First-principles data

PBE run on Mg4MnCdTl [P-1] finished: energy of formation = 0.09 eV/atom
PET-OMAD-S (machine-learned potential) run on MgHg2S2Se [P3m1] finished: energy of formation = -0.54 eV/atom
LDA run on YTaO4 [P-4m2] finished: energy of formation = -3.51 eV/atom; vs measured: YTaO4 (M' monoclinic, P2/c): formation enthalpy -2067 kJ/mol (powder, 298 K, oxide melt solution calorimetry with literature oxide enthalpies)
AM05 run on MgTe [Fm-3m], started as P3221 finished: energy of formation = -0.79 eV/atom; vs measured: MgTe (wurtzite, P63mc): formation enthalpy -209.2 kJ/mol, or -1.084 eV/atom (298 K)
LDA run on Al2NP [P3m1] finished: energy of formation = -0.86 eV/atom
LDA run on ScGe2SbS5 [P3m1] finished: energy of formation = -0.81 eV/atom
LDA run on ilmenite CdSnO3 [R-3] finished: energy of formation = -1.60 eV/atom
PBE run on HfNb3O8 [Pmmm] finished: energy of formation = -2.84 eV/atom